cubic K2SiF6 (potassium hexafluorosilicate) (space group Fm-3m) / GLLB-SC / computed electronic band gap 14.04 eV [measured: optical gap 9.6 eV (powder, 7.3 K, exciton peak in synchrotron VUV luminescence excitation spectrum)]
monoclinic Cd1 Hf4 Pt1 (space group C2/m) / DFT (LDA) / computed electronic band gap 0.00 eV
B11 TiCu, biaxial ε∥ = -0.75%, (110) plane / LDA (VWN) / computed electronic band gap 0.00 eV
monoclinic Ge1 Ni6 Pd2 Si7 (space group Pm) / DFT (LDA) / computed electronic band gap 0.00 eV
sphalerite-type cadmium telluride, biaxial ε∥ = -1.2%, (001) plane / GW (G₀W₀@LDA) / computed electronic band gap 1.15 eV [measured: unstrained CdTe (F-43m): band gap 1.56 eV (bulk)]
Cs2LiAgCl4 (space group P4mm) / DFT-HSE06 / computed electronic band gap 4.16 eV
rhombohedral Au1 O2 Sb1 (space group R-3m) / DFT-HSE06 / computed electronic band gap 0.00 eV
Ga2Al2PAs3 (space group P-4m2), +1% biaxial strain in the (001) plane / GW (G₀W₀@PBE) / computed electronic band gap 1.74 eV
trigonal Al1 B1 N2 (space group P3m1), under 4 GPa / GW (G₀W₀@PBE) / computed electronic band gap 5.59 eV
rhombohedral Au1 In1 Te2 (space group R3m) / PW91 / computed electronic band gap 0.00 eV
AlIn3PAs3 (space group Pm), at 3 GPa / HSE06+D3(BJ) / computed electronic band gap 1.28 eV
tetragonal C5 Si4 Sn1 (space group I-4m2), under 15 GPa / DFT-PBEsol / computed electronic band gap 0.99 eV
trigonal Cd3 Mg1 Se3 Te1 (space group P3m1), uniaxial strain ε = +1.5% along [11-20] / GLLB-SC / computed electronic band gap 1.53 eV
tetragonal S1 Se1 Zn2 (space group P-4m2) / DFT-HSE06 / computed electronic band gap 2.86 eV
monoclinic Hf1 S3 Se5 Sn3 (space group Pm) / PBE+D3(BJ) / computed electronic band gap 0.00 eV
galena (PbS) (space group Fm-3m) / GW (G₀W₀@PBE) / computed electronic band gap 0.85 eV [measured: band gap 0.42 eV (300 K)]
Ruddlesden-Popper Ba2SnO4 (space group I4/mmm), +1.5% biaxial strain in the (110) plane / PBE0@PBE / computed electronic band gap 4.97 eV
Ni4SiGe3 (space group Cm), -1.6% uniaxial strain along [100] / DFT-r2SCAN / computed electronic band gap 0.00 eV
hexagonal ZnO (zinc oxide) (space group P63/mmc) / HSE06+D3(BJ) / computed electronic band gap 2.33 eV [measured: ZnO (phase not stated): band gap 3.44 eV (direct, extrapolated to 0 K)]
triclinic Na4 O5 Te1 (space group P-1) / DFT-PBE / computed electronic band gap 1.96 eV
trigonal Mg3 S2 Se1 (space group P3m1) / DFT-HSE06 / computed electronic band gap 3.60 eV
rhombohedral B3 In3 Sc1 (space group R3m), +4.5% (0001) biaxial strain, out-of-plane dimension fixed / DFT-r2SCAN / computed electronic band gap 0.00 eV
SnZnHgTe3 (space group Imm2) / HSE06@PBE / computed electronic band gap 0.57 eV
monoclinic Hf1 O4 Sn1 (space group P21/m) / HSE06@PBE / computed electronic band gap 3.98 eV
monoclinic Cu1 Ga1 O6 Si2 (space group C2/c) / DFT-HSE06 / computed electronic band gap 3.75 eV
cubic CsCl (cesium chloride) (space group F-43m) / GW (G₀W₀@PBE) / computed electronic band gap 7.24 eV [measured: CsCl (Pm-3m): band gap 8.1 eV]
rhombohedral O4 Ti1 Zr1 (space group R-3m), under 5 GPa / DFT-r2SCAN / computed electronic band gap 2.20 eV [measured: O4 Ti1 Zr1 (alloy, Pbcn) at ambient pressure: band gap 3.65 eV (diffuse reflectance at room temperature)]
GeSb2Te4, sheet, +0.75% biaxial strain in its plane / HSE06@PBE / computed electronic band gap 0.66 eV
tetragonal Mg3 S2 Se2 Zn1 (space group I4/mmm), uniaxial strain ε = +1.5% along [100] / DFT-PBEsol / computed electronic band gap 0.20 eV
orthorhombic Au1 Ni1 Sn8 (space group C222), biaxial ε∥ = +2.4%, (100) plane / DFT-PBEsol / computed electronic band gap 0.00 eV
tetragonal Ge1 Mo1 Si1 (space group P4/mmm) / DFT-PBE / computed electronic band gap 0.00 eV
monoclinic Nb1 O8 Ta1 Y2 (space group P2) / DFT-r2SCAN / computed electronic band gap 4.03 eV